First-principles data

Q: What does Ziman's formula (on r2SCAN's electron-phonon coupling, with PBEsol's spin-orbit correction) give for YTa₂Ga₄ [No. 139]?
A: The d ln ρ_e-ph/dT at T = 300 K (r2SCAN, SOC-corrected where applicable) is 0.356 % per K.

Task: estimate the DFT (r2SCAN) result for YAuO₂ [No. 194].
Answer: computed E_gap 3.11 eV

Q: What does Boltzmann equation in PET-MAD, on a structure that the potential relaxed and DFT didn't give for Lu₃ScO₆ [No. 148] (temperature: 300, grain: 20)?
A: The relative coherence contribution to the lattice thermal conductivity at 300 K (BTE, machine-learned potential) is 3.40 %, the fractional four-phonon scattering rate Γ_4/Γ_tot of heat-carrying phonons at 300 K from the Boltzmann transport equation (BTE) using an ML interatomic potential is 3.0 %, the mean free path above which phonons carry half of the heat at 300 K (Boltzmann transport, machine-learned potential) is 120.9 nm, the a-axis lattice thermal conductivity at 300 K (BTE, machine-learned potential) is 12.10 W m-1 K-1, the κ_ph,b (300 K, MLIP + BTE) is 12.10 W m-1 K-1 and the lattice contribution to the c-axis thermal conductivity at 300 K from Boltzmann transport theory with a machine learning potential (MLP) is 10.49 W m-1 K-1.

Task: estimate the r2SCAN with the coupling to phonons result for InZr₃N₂ [No. 194].
Answer: electronic heat capacity coefficient γ_el (r2SCAN functional) 11.96 mJ/(mol K²)

Q: What does r2SCAN+rVV10 give for NbI₂Br₂(011) surface [No. 71]?
A: The E_vac − E_VBM is 6.25 eV.

As measured, BaCu2SnS4 (P3121) has a band gap of 1.88 eV (UV-vis diffuse reflectance).
Task: estimate the DD-r2SCANH with spin-orbit coupling result for BaCu2SnS4 [P3121].
Answer: computed E_gap 1.64 eV

Q: What does r2SCAN+U give for La₂ZnNiO₆ [No. 148]?
A: The ρ is 7.19 g/cm3 and the energy relative to competing phases is 2 meV/atom.

Task: estimate the r2SCANh result for GeSi₇ [No. 215].
Answer: magnetic moment per atom 0.00 μ_B/atom

Task: estimate the a fit to the RPA's screening (on r2SCAN's bands) result for rock-salt potassium bromide.
Answer: range-separation parameter 1.20 Å⁻¹

Q: What does r2SCAN0 give for AgSbSiO₅ [No. 15]?
A: The E_f is -1.87 eV atom⁻¹.

Q: What does Boltzmann equation in r2SCAN give for Sc2TlP [R-3m]?
A: The off-diagonal fraction κ_OD/κ_L at 300 K (BTE, r2SCAN) is 1.73 % and the mean relative phonon linewidth at 300 K (BTE, r2SCAN) is 2.10 %.

Task: estimate the r2SCAN, on the structure from HSE06 result for TmCu3S3 [R-3].
Answer: ε_∞ (r2SCAN) 8.45

Q: What does DFT (r2SCAN) give for NbV₂C₂(0001) surface [No. 166]?
A: The surface formation energy is 2.28 J/m^2.

Task: estimate the derived from AMSET without the carriers' screening of phonons (r2SCAN's bands fitted to HSE06's, with spin-orbit coupling), and from the phonons' Boltzmann equation (r2SCAN+rVV10) result for HfTeSe₄ [No. 10].
Answer: peak p-type ZT at 300 K with the calculated lattice thermal conductivity 0.0492

Q: What does r2SCAN+U give for LaMoO₃ [No. 62]?
A: The E_f is -2.96 eV atom⁻¹.

Task: estimate the DFT (r2SCAN) result for matlockite-type lead fluorobromide.
Answer: K_0 38 GPa

Q: What does DFT (r2SCAN) give for Dy2Fe5B4 [Fmmm]?
A: The K_0 is 163 GPa.

Task: estimate the r2SCAN+rVV10 result for Na₅P₃O₁₀·6H₂O [No. 2].
Answer: K_0 38 GPa

Q: What does r2SCAN+rVV10 give for Ta7Fe6 [R-3m]?
A: The ρ is 13.95 g/cm3, the energy relative to competing phases is -5 meV/atom, the crystal binding energy relative to isolated atoms is 6.82 eV atom⁻¹ and the electronic density of states at the Fermi level N(E_F) is 0.74 per eV per atom.

Q: What does DFT (r2SCAN) give for LiTiO₂ [No. 227]?
A: The E_f is -2.83 eV atom⁻¹.

Task: estimate the DFT (r2SCAN) result for the (001) surface of GdCrO3 [Pnma].
Answer: surface formation energy 1.75 J/m^2

Q: What does DFT (r2SCAN) give for MoCoB₂ [No. 62]?
A: The shear modulus of elasticity is 167 GPa and the modulus of elasticity is 424 GPa.

Task: estimate the r2SCAN+rVV10 result for La₂GeTe₄(100) surface [No. 12] (remark: may be polar).
Answer: surface formation energy 0.46 J/m^2

Task: estimate the DFT (r2SCAN) result for CaSc₂Te₄ [No. 10].
Answer: E_f -1.57 eV atom⁻¹